Simulation summary

formula & space group & case & lab value & method & remark & result \\
\hline
TiZrO$_{4}$ & Pc & - & TiZrO4 (alloy, Pbcn): band gap 3.65 eV (diffuse reflectance at room temperature) & PBE & - & computed direct band gap 2.874 eV \\
trigonal Te & P3121 & - & band gap 0.33 eV (hexagonal) & rSCAN & doubtful: it relaxed to a cell whose proportions differ from the given one's by over 8% & computed direct band gap 0.523 eV \\
TiNbSi$_{4}$ & Amm2 & - & - & PET-MAD-S 1.6 (machine-learned potential) & - & atomic volume 14.4 Å³/atom \\
Ta$_{2}$Nb$_{4}$C$_{3}$ & P$\bar{3}$m1 & uniaxial [1$\bar{1}$00] strain of +1.5% & - & PBEsol & doubtful & DOS within ~0.2 eV of E$_{F}$ 0.360 states/eV per atom \\
CuPt-ordered InGaSb$_{2}$ & - & - & - & PBE & - & total energy with respect to the P3m1 structure -11.50 meV per atom \\
Sn$_{3}$SiC$_{4}$ & P$\bar{4}$3m & +1.5% biaxial (001) strain at constant perpendicular cell length & - & PET-OMAD-S (machine-learned potential) & - & strain-induced change in total energy 6.541 meV per atom; mean biaxial stress (tension positive) 4.706 GPa \\
RbPtCrF7 & Cmcm & - & - & r2SCAN & - & highest spin moment of any atom 2.940 μB \\
spinel GeFe$_{2}$O$_{4}$ & - & - & - & AM05 & - & total magnetic moment per atom 1.14 μB per atom \\